Calculated properties

formula	space group	system	theory	remark	result	lab value
Ti2Nb2C3(001) surface	C2/m	d_slab = 5.3 Å	WC	-	mean density of states in a window of roughly ±0.2 eV centred on E_F 0.862 states/eV per atom	-
NbW8(100) surface	I4/mmm	d_slab = 19.0 Å	WC	-	work function Φ 3.85 eV	-
Hf3VC2As2	P3m1	-	r²SCAN	-	a-axis length 3.358 angstrom; cell length c 12.10 angstrom	-
AgAlGeS4	I-4	neutral germanium vacancy, 35-atom host supercell, chemical potentials taken from the elemental phases	LDA	doubtful: it includes the strain energy of another functional's geometry	E_form 3.26 eV	-
Ca4AlSn3	C2/c	scandium substitutional on calcium, site fraction 1/16	HSE06	-	mean density of states in a window of roughly ±0.4 eV centred on E_F 0.237 states/eV per atom	-
In2GaAs3(100) surface	Cmc2_1	d_slab = 8.2 Å	HSE06	-	average nearest-neighbor distance 2.518 angstrom; distance between the top and bottom atomic planes of the slab 7.614 angstrom; shortest interatomic distance d_min 2.391 angstrom	-
epsilon-indium monoselenide	P-6m2	-	EV93	-	computed widest gap in the density of states around E_F 0.950 eV; computed ε(lowest unoccupied) − ε(highest occupied) 0.950 eV	band gap = 1.31 eV (4 K, near-band-edge photoluminescence peak)
La3Ru2Sn7	P2/m	-	r²SCAN	-	mean density of states in a window of roughly ±0.4 eV centred on E_F 0.575 states/eV per atom	-
Y2CrMoCSi2	Cm	(010) surface, 9.3 Å film	r2SCAN+rVV10	-	mean density of states in a window of roughly ±0.2 eV centred on E_F 0.441 states/eV per atom	-
TiNb4C4	I4/m	neutral titanium vacancy, 36-atom host supercell, chemical potentials taken from the elemental phases	PET-OMat-S (machine-learned potential)	-	E_form 3.73 eV	-
W2MoVO8	Cmm2	(010) surface, 6.8 Å film	HSE06	doubtful: it includes the strain energy of another functional's geometry	surface formation energy 0.72 J/m^2	-
Mg2In3	R-3m	neutral indium vacancy (next to 9 In and 3 Mg), simulation box of 35 atoms	r²SCAN	-	mean outward relaxation of the nearest neighbours around the defect -0.080 angstrom; maximum displacement of a host atom from its unrelaxed position 0.158 angstrom	-
Ti4CuAl	P4/mmm	neutral aluminum-on-copper antisite, 24-atom host supercell, chemical potentials taken from the elemental phases	BEEF-vdW	-	E_form -0.32 eV	-
wurtz-stannite copper zinc silicon sulfide	-	germanium substitutional on silicon, site fraction 1/4	MACE-MPA-0 (machine-learned potential)	-	ΔE_sub 0.89 eV	-
BaAu6Si8	R-3	gallium substitutional on silicon (6-fold site), site fraction 1/16	MS-B86bl	doubtful: it includes the strain energy of another functional's geometry	ΔE_sub 0.08 eV	-
RbTl2InBr4	P2/m	mercury substitutional on thallium (site 1 of 2), site fraction 1/8	HSE06	doubtful: a missing or small moment may come from starting with too little spin, or none	computed widest gap in the density of states around E_F 1.609 eV; computed ε(lowest unoccupied) − ε(highest occupied) 0.000 eV	-